Simulation summary

crystal, space group, system, theory, remark, result, measured
MgSiAsP, "I212121, no. 24", -, r2SCAN, -, static dielectric constant ε_0 10.5, -
R-niobium pentoxide, -, uniaxially strained by -3% along [001], HISS, -, theoretical electronic band gap 4.20 eV, Nb2O5 (phase not stated): band gap 3.4 eV (n-type)
yttrium dialuminide, "P6/mmm, no. 191", "biaxial ε_∥ = +1%, (0001) plane", HSE06, -, D(E) averaged from about 0.2 eV below to about 0.2 eV above E_F 0.337 states/eV per atom; average v_F 6.959 10⁵ m/s; average in-plane stress (σ_xx + σ_yy)/2 (tensile > 0) 1.909 GPa, -
VCoSi, "F-43m, no. 216", "biaxial ε_∥ = +2.4%, (001) plane", PBEsol, -, theoretical minimum direct energy gap 0.786 eV, -
Hf2TaNbGe2, "P-4m2, no. 115", -, PET-MAD-S 1.6 (machine-learned potential), -, volume per atom 18.3 A^3/atom, -
Cd3ZnSTe3, "P3m1, no. 156", -, r2SCAN, -, lowest ω_opt(Γ) (< 0 if imaginary) 25.06 1/cm, -
NaTe, "P-1, no. 2", -, GLLB-SC, -, theoretical minimum direct energy gap 1.553 eV, -
L12 Ni3Sn, "Pm-3m, no. 221", "biaxial ε_∥ = +1.5%, (001) plane", PBEsol, -, D(E) averaged from about 0.2 eV below to about 0.2 eV above E_F 0.679 states/eV per atom; average v_F 1.499 10⁵ m/s; energy relative to the unstrained structure 4.375 meV per atom; average in-plane stress (σ_xx + σ_yy)/2 (tensile > 0) 3.699 GPa, -
B19 MoIr, -, "(001) in-plane biaxial strain of +2%, no out-of-plane cell relaxation", r2SCAN, -, D(E) averaged from about 0.2 eV below to about 0.2 eV above E_F 0.677 states/eV per atom; average v_F 5.731 10⁵ m/s; energy relative to the unstrained structure 28.57 meV per atom; average in-plane stress (σ_xx + σ_yy)/2 (tensile > 0) 14.60 GPa, -
Sc2GaN3, "I4/mmm, no. 139", "biaxial ε_∥ = +2%, (001) plane", HSE06, doubtful, energy relative to the unstrained structure 9.314 meV per atom, -
Fe3SnAl2, P4/mmm, -, PBEsol, -, formation enthalpy -0.14 eV atom⁻¹, -
strontium magnesium fluoride, "I41/a, no. 88", -, HISS, -, volume per atom 14.2 A^3/atom, "SrMgF4 (P21): volume 13.31 Å³/atom (298 K, diffraction)"
Pd5Ni, "P4/mmm, no. 123", -, PBEsol, -, B_0 204 GPa, -
Zr2TaNbGe2, "Immm, no. 71", -, optB88-vdW, -, formation enthalpy -0.65 eV atom⁻¹, -
MgCd3SeTe3, "P3m1, no. 156", -, HSEsol, -, B_0 45 GPa, -
PdIn2, "I4/mcm, no. 140", -, LDA, doubtful: it includes the strain energy of another functional's geometry, formation enthalpy -0.42 eV atom⁻¹, -